DFT results

Task: estimate the r2SCAN result for orthorhombic Sn4PbSi3 [#38].
Answer: volume 29.6 Å³ per atom

Task: estimate the PET-OMat-S (machine-learned potential) result for trigonal CoNiCu [#156].
Answer: volume 11.1 Å³ per atom

Task: estimate the r2SCAN result for rhombohedral TiRhCoPb [#160] (on the lattice of TiRhCoSn).
Answer: largest spin moment on one atom 1.582 μB

Task: estimate the mBEEF result for ZrB [Pnma].
Answer: volume 13.4 Å³ per atom

Q: What does r2SCAN+D3(BJ)-ATM give for monoclinic SrCaV2O7 [#5]?
A: The volume is 15.3 Å³ per atom.

Q: What does r2SCAN+rVV10 give for Cr2Br7Cl [Cm] (remark: doubtful)?
A: The mean electron effective mass is 1.78 electron masses.

Task: estimate the PET-OMat-S (machine-learned potential) result for monoclinic Mg2Cd3ZnS6 [#10] (-3% uniaxial strain along [001]).
Answer: energy relative to the unstrained cell 4.887 meV/atom and uniaxial stress, positive in tension -2.581 GPa

Q: What does r2SCAN give for CsMg4SbAs2 [P4/mmm] (+2% biaxial strain in the (100) plane, other dimensions held) (remark: doubtful: two programs disagree under PBEsol)?
A: The hole mass (harmonic mean over directions) is 0.430 m_e.

Task: estimate the PET-OMAD-S (machine-learned potential) result for ZrIr2Au [P4/mmm] (-1% uniaxial strain along [001]).
Answer: volume 15.8 Å³ per atom

Task: estimate the LDA result for PtSbS [P213] (at 4 GPa).
Answer: density of states within about 0.4 eV of the Fermi level 0.414 states/eV per atom

Q: What does HSE06@PBE give for trigonal PbSb2O6 [#162]?
A: The computed band gap is 3.06 eV.
Measurements on it find an optical gap of 3.54 eV (taking the edge as indirect, at an unstated temperature, by diffuse reflectance, on a powder).

Task: estimate the WC result for Zn2CuGaSe4 [Pmm2].
Answer: computed band gap 0.00 eV

Q: What does r2SCAN give for NbPt2 [Fd-3m]?
A: The density of states within about 0.2 eV of the Fermi level is 1.153 states/eV per atom, the shear modulus (Hill average) is 121.7 GPa, the Young's modulus (Hill average) is 315.6 GPa, the elastic constant C11 is 373.6 GPa, the elastic constant C12 is 201.7 GPa and the elastic constant C44 is 153.6 GPa.

Task: estimate the PBEsol result for tetragonal Hf5Zn3 [#123] (-2% biaxial strain in the (001) plane) (remark: doubtful).
Answer: energy relative to the unstrained cell 3.363 meV/atom

Q: What does TM give for Cd3Hg2ZnTe6 [Cm] (remark: doubtful: it includes the strain energy of another functional's geometry)?
A: The formation energy is -0.23 eV per atom.

Task: estimate the PBEsol result for tetragonal Hf2FeCo [#123].
Answer: net magnetic moment 0.18 μB per atom

Q: What does r2SCAN give for rhombohedral ThPb [#166]?
A: The formation energy is -0.28 eV per atom.

Q: What does PBEsol give for Pb3VN3 [Cmcm]?
A: The volume is 18.4 Å³ per atom.

Q: What does PET-OMAD-S (machine-learned potential) give for monoclinic AlTeS [#14]?
A: The formation energy is -0.64 eV per atom.

Q: What does r2SCAN+D3(BJ) give for NbSn2S6 [C2/m] (+3% uniaxial strain along [001])?
A: The longest distance from Nb to its first shell of neighbours is 2.501 Å and the mean transverse strain is -0.618 %.

Task: estimate the HSE06 result for rhombohedral Ca2Rh3P [#166] (remark: doubtful: it includes the strain energy of another functional's geometry).
Answer: formation energy -0.86 eV per atom

Task: estimate the PBE+U result for tetragonal KAgMnF4 [#123].
Answer: lattice constant a 4.219 Å and lattice constant c 12.88 Å

Task: estimate the r2SCAN+rVV10 result for Cs2InCrI6 [Fm-3m] (remark: not the ground state).
Answer: largest spin moment on one atom 3.251 μB

Task: estimate the PET-OMat-S (machine-learned potential) result for Zn3Pt2Ga4 [C2/m].
Answer: shear modulus (Hill average) 16.64 GPa, Young's modulus (Hill average) 47.02 GPa, Poisson's ratio (Hill average) 0.412, longitudinal speed of sound in a polycrystal 3.404 km/s, transverse speed of sound in a polycrystal 1.315 km/s and elastic Debye temperature 174.1 K